Measurements on undoped SnS2 (P-3m1) find a band gap of 2.29 eV (300 K, piezoreflectance). rVV10 gives substitutional selenium on the tin site (site 2 of 2) in rhombohedral tin disulfide in R-3m (on 1 of 12 sublattice sites) a calculated widest gap near the Fermi level of 1.000 eV and a calculated gap between filled and empty levels of 1.000 eV. HSE06 predicts that Li2BaCaBi2 in C2/m has a bulk modulus of 32 GPa. HSE06 predicts that orthorhombic Al3 Cu1 Ge2 In2 Mg1 in Amm2 has a volume of 18.8 Å³ per atom. r2SCAN gives a neutral B vacancy in FeIrB in Fdd2 (24-atom cell, from the pure elements) a formation energy of 1.51 eV. TM gives tetragonal CmCdO₂ in P4/mmm (remark: doubtful: the cell and its end members may not have kept one structure) an energy of mixing from CmO and CdO in the Fm-3m structure of -1.930 meV/atom. HSEsol predicts that the (100) facet of orthorhombic Au2 In1 Sn1 in Pmmn (film 4.2 angstroms in thickness) (remark: doubtful) has a work function of 4.24 eV. LDA gives a neutral vacancy on the bismuth sublattice in monoclinic As1 Bi1 Te2 Y4 in P2/m (32 atoms per supercell, pure elements as reference) (remark: doubtful: it includes the strain energy of another functional's geometry) a formation energy of 3.44 eV. r2SCAN+D3(BJ) gives a sheet of 2H-NbTe2 in P63/mmc (2 layers) a mean distance to the nearest neighbour of 2.797 Å, a height between the outermost atoms of 10.46 Å and a mean spacing of the layers of 6.804 Å. rVV10 gives hexagonal Ga1 In1 Se1 Te1 in P6₃mc (remark: without LO-TO splitting) a highest zone-center phonon frequency of 238 cm⁻¹. HSE06 gives a neutral vacancy on the magnesium sublattice (site 2 of 2) in monoclinic Mg2 Pb1 S4 Sn1 in P2/m (32 atoms per supercell, pure elements as reference) a formation energy of 2.90 eV. HSE03 predicts that the (0001) facet of hexagonal Co3 Ta1 in P6₃/mmc (film 8.2 angstroms in thickness) has a net magnetic moment of 0.60 μB per atom. HSE06 predicts that the (010) surface of MgCd3S2Te2 in Cm (10.9 Å film) has a surface energy of 0.30 J/m². r2SCAN gives orthorhombic Hf2 Mn1 N12 Nb2 Ti7 in Imma (two solute atoms far from each other) a shortest distance between the two Mn atoms of 5.521 Å. HSE06 gives the (001) surface of SrCuMnTe3 in P21/m (9.0 Å film) a calculated band gap of 0.00 eV. HSE06 gives substitutional zinc on the aluminum site in tetragonal Al1 Pd1 Pt2 in P4/mbm (on 1 of 8 sublattice sites) (remark: doubtful: the cells may differ in a second way, such as a distortion that only some of them made, so their differences needn't come from the stated change) a density of states within about 0.4 eV of the Fermi level of 0.387 states/eV per atom. HSEsol gives substitutional manganese on the cobalt site in tetragonal Co1 Ir1 Mo2 in P4/mmm (on 1 of 8 sublattice sites) a density of states within about 0.4 eV of the Fermi level of 0.504 states/eV per atom.